Computed values

formula  symmetry  system  experiment  functional  remark  result
Sn (elemental tin)  Pm-3m, #221  -  -  PBEsol+D3(BJ)  -  N(E) within ~0.4 eV of EF 0.526 states/eV per atom
TaHf3Se7Te  P3m1, #156  +3% axial strain in the [0001] direction  -  rVV10  -  lattice parameter along the a axis 3.742 angstrom; unit cell dimension c 25.98 angstrom; density 7.364 g/cc; ⟨dNN⟩ 2.706 angstrom; shortest Se nearest-neighbour distance 2.671 angstrom; maximum first-shell bond length around selenium 2.700 angstrom
Ti3HfO8  C222, #21  external pressure of 12 GPa  -  GGA-PBEsol  -  maximum first-shell bond length around oxygen 2.072 angstrom; volume strain εV -5.891 %
HgCd2S3  P63mc  -  -  GGA-PBE  -  mean atomic volume 26.4 Å^3/atom
SnSSe  -  sheet  -  HSE06@PBE  -  calculated Eg^dir 2.171 eV
infinite-layer CoCaO2  P4/mmm, #123  +0.8% axial strain in the [100] direction  -  BLYP+U  -  Fermi-level density of states 0.294 states/eV per atom; average electron speed at the Fermi level 4.046 10⁵ m/s; spin polarization near the Fermi level -64.39 %; highest spin moment of any atom 2.392 Bohr magnetons
yavapaiite-type MoBaP2O8  -  -  ordered moment 1.42 μB (for Mo, with a calculated covalent form factor, at 1.5 K, by neutron diffraction, on a powder)  LAK  -  highest spin moment of any atom 1.787 Bohr magnetons
Al2V3N  P4_132, #213  under biaxial strain of +3% in the (001) plane  -  GGA-PBEsol  -  N(E) within ~0.4 eV of EF 0.645 states/eV per atom; E_strain 24.83 meV per atom; avg. in-plane stress (+ = tension) 10.87 GPa
TiTa  Cmmm  -2.4% uniaxial strain along [100], other dimensions held  -  PET-OMAD-S (machine-learned potential)  -  E_strain 4.686 meV per atom; tension-positive uniaxial stress -3.764 GPa
SiGe  Imm2, #44  +1% (010) biaxial strain, out-of-plane dimension fixed  -  GGA-PBEsol  -  ⟨dNN⟩ 2.405 angstrom; shortest Si nearest-neighbour distance 2.386 angstrom; maximum first-shell bond length around silicon 2.419 angstrom
Cu2Co  I4/mmm, #139  -  -  GGA-PBEsol  -  N(E) within ~0.2 eV of EF 0.824 states/eV per atom; average electron speed at the Fermi level 3.544 10⁵ m/s; spin polarization near the Fermi level -61.65 %; highest spin moment of any atom 1.575 Bohr magnetons
rocksalt lithium chloride  Fm-3m, #225  -  band gap 9.4 eV (NaCl structure)  GW (G0W0 from LDA)  -  calculated electronic band gap 9.20 eV
AgCuMg2  P4/mmm  -  -  GGA-PBE  -  heat of formation -0.17 eV/atom
CuGaO2 (copper(I) gallium oxide)  P3m1, #156  -  CuGaO2 (rhombohedral delafossite, R-3m): highest zone-centre phonon 729 cm⁻¹ (Raman spectroscopy)  MACE-MPA-0 (machine-learned potential)  without LO-TO splitting  maximum zone-center phonon frequency (no LO-TO splitting) 556 cm⁻¹
ZrNbN2  P4/mmm  -3.6% biaxial strain in the (110) plane, other dimensions held  -  SevenNet-l3i5 (machine-learned potential)  -  lowest zone-centre optic mode frequency (negative when imaginary) 106.8 cm⁻¹
WSbBi  Pmn21  -  -  r²SCAN  doubtful: it includes the strain energy of another functional's geometry  heat of formation 0.59 eV/atom